[HSE12s] Sn2PbSiO8 (space group C2/m), on the lattice of Sn2GeSiO8: theoretical VBM–CBM gap = 3.51 eV
[BLYP] NaClF (space group I4/mmm): theoretical VBM–CBM gap = 1.75 eV
[SCAN] TiSi4C5 (space group P3m1): theoretical VBM–CBM gap = 1.21 eV
[PBEsol] Ru2ZrN (space group Cmmm): theoretical VBM–CBM gap = 0.00 eV
[HISS] Cd4STeSe2 (space group Pc): theoretical VBM–CBM gap = 2.01 eV
[HSE06] ZrHfMo (space group P3m1): theoretical VBM–CBM gap = 0.00 eV
[HSE06] YInF4 (space group C2/c): theoretical VBM–CBM gap = 3.55 eV
[mBJ] GeSi5 (space group Imm2), at 6 GPa: theoretical VBM–CBM gap = 1.12 eV
[PBE0] smithsonite (ZnCO3) (space group R-3c), -2% biaxial strain in the (11-20) plane: theoretical VBM–CBM gap = 6.58 eV
[r2SCAN+SOC] ZrAuAl (space group P-6m2): theoretical VBM–CBM gap = 0.00 eV
[OFR2] PdNiTe4 (space group P2/m): theoretical VBM–CBM gap = 0.00 eV
[BEEF-vdW] ScAuZnAl (space group F-43m): theoretical VBM–CBM gap = 0.00 eV
[HSE06] double perovskite Ba2ScSbO6, +1.5% biaxial strain in the (001) plane: theoretical VBM–CBM gap = 5.08 eV; vs expt.: unstrained Ba2ScSbO6 (Fm-3m): band gap = 4.2 eV (powder, diffuse reflectance)
[HSE06] TiPd3Si8 (space group Pm-3m), on the lattice of NiPd3Si8: theoretical VBM–CBM gap = 0.00 eV
[HISS] ordered Cd0.25Hg0.75Se (space group I-42m): theoretical VBM–CBM gap = 0.58 eV
[PBEsol] Zn2GaAl3O8 (space group R-3m), +2.4% biaxial strain in the (0001) plane: theoretical VBM–CBM gap = 3.19 eV
[EV93] KGaTe2 (space group I-42d): theoretical VBM–CBM gap = 1.80 eV
[r2SCAN+rVV10] Mo3Cr (space group Immm): theoretical VBM–CBM gap = 0.00 eV
[PBEsol] Pb3SnTi2O9 (space group P4mm) (remark: doubtful: it relaxed to a cell whose proportions differ from the given one's by over 8%): theoretical VBM–CBM gap = 1.65 eV
[HSE06] K2Be2PAs (space group P-6m2): theoretical VBM–CBM gap = 1.62 eV
[HSE12] zirconium monogermanide (ZrGe) (space group Cmcm), +3% biaxial strain in the (001) plane: theoretical VBM–CBM gap = 0.00 eV; vs expt.: unstrained ZrGe (Pnma): band gap = 0 eV (metallic, no gap)
[HSE06] ordered In0.4Al0.6P (space group I-4m2), on the lattice of In2Al3As5: theoretical VBM–CBM gap = 2.05 eV
[HSE06] FeIr3 (space group P4/mmm): theoretical VBM–CBM gap = 0.00 eV
[SCAN] rock-salt tungsten carbide: theoretical VBM–CBM gap = 0.00 eV; vs expt.: band gap = 0 eV (cubic, a metal, no gap)
[DD-r2SCANH] BaCu2Te2 (space group P-3m1), on the lattice of SrCu2Te2: theoretical VBM–CBM gap = 1.34 eV
[PBEsol] BaMg4O5 (space group C2/m): theoretical VBM–CBM gap = 2.82 eV
[AM05] Na2LiPSe4 (space group I-4): theoretical VBM–CBM gap = 1.46 eV
[HSE06] TiRh4Zn2Mg (space group P4/mmm): theoretical VBM–CBM gap = 0.00 eV
[HSE06] Sn6TeSe3 (space group Amm2): theoretical VBM–CBM gap = 0.00 eV
[optB88-vdW] InSbS2Se (space group P2_1/m): theoretical VBM–CBM gap = 1.01 eV
[HSE06] BaSrMgB2S6 (space group Cm), -2% biaxial strain in the (100) plane: theoretical VBM–CBM gap = 2.52 eV
[RS-DDH] LiHIBr (space group Cm): theoretical VBM–CBM gap = 5.84 eV